DFT results

tetragonal Sc4ZrCu in P4/mmm, no. 123
functional: rev-vdW-DF2
remark: doubtful: it includes the strain energy of another functional's geometry
formation enthalpy: -0.08 eV per atom

D03 triiron silicide, uniaxial strain ∥ [001]: -0.8%
functional: hybrid DFT (HSE06)
total magnetic moment per atom: 2.08 μB/atom
experiment: unstrained Fe3Si (DO3, Fm-3m): saturation moment per atom = 1.2 μB (extrapolated to 0 K)

rocksalt gallium mononitride, (111)-plane biaxial strain: -3%
functional: MS2
volume: 9.1 A^3/atom
experiment: unstrained GaN (P63mc): volume = 11.52 Å³/atom (diffraction)

tetragonal ZnBeSi2As4 in I-4, no. 82
functional: DFT (r2SCAN)
volume: 20.2 A^3/atom

tetragonal indium metal in I4/mmm, no. 139, (100)-plane biaxial strain: +1.5%
functional: DFT-PBEsol
calculated band-gap energy: 0.00 eV
experiment: unstrained In (I4/mmm): band gap = 0 eV (a metal, no gap)

tetragonal Ag2CuSbS4 in I-42m, no. 121
functional: hybrid DFT (HSE06)
calculated band-gap energy: 0.95 eV

rhombohedral Zn5SSe4 in R3m, no. 160
functional: DFT-PBEsol
lowest zone-center optical phonon frequency (negative if imaginary): 37.88 cm-1

rhombohedral PbB2SnO6 in R-3, no. 148
functional: DFT-PBEsol
bulk modulus K: 118 GPa

orthorhombic MgCuO2 in Cmme, no. 67, uniaxial strain ∥ [010]: -1.5%
functional: DFT (r2SCAN)
DOS within ~0.2 eV of EF: 0.249 states/eV per atom
E_strain: 1.634 meV atom⁻¹
uniaxial stress (tension positive): -3.760 GPa

tetragonal ZrTi3Ge2 in I4mm, no. 107
functional: MVS
DOS within ~0.2 eV of EF: 0.920 states/eV per atom

NbP in Pnma
functional: hybrid DFT (HSE06)
volume: 16.0 A^3/atom

tetragonal MgZn3O4 in P-4m2, no. 115, (001)-plane biaxial strain: +2%
functional: N12-SX
calculated lowest direct band-gap energy E_dir: 3.043 eV
experiment: Mg0.25Zn0.75O (alloy, wurtzite, P63mc): band gap = 3.8 eV (film, 300 K, optical absorption)

cubic MnPb in P213, no. 198
functional: DFT (r2SCAN)
remark: without LO-TO splitting
highest-frequency Γ mode without LO–TO splitting: 143 cm-1

Na2CaGeCl6 in R3, -2.25% biaxial strain in the (0001) plane
functional: DFT (r2SCAN)
lattice strain Δd/d0 of the (0001) planes: 2.579 %

SrAu2Te2 in I4/mmm
functional: DFT (LDA)
formation enthalpy: -0.50 eV per atom

Y2CuAg in Amm2
functional: DFT (LDA)
DOS within ~0.2 eV of EF: 0.889 states/eV per atom
mean Fermi speed: 3.161 10⁵ m/s